Calculated properties

At the DFT-r2SCAN level, Ru (Fm-3m) shows an atomic volume of 13.6 Å³ per atom. Experiment gives Ru (P63/mmc) a volume of 13.55 Å³/atom (diffraction).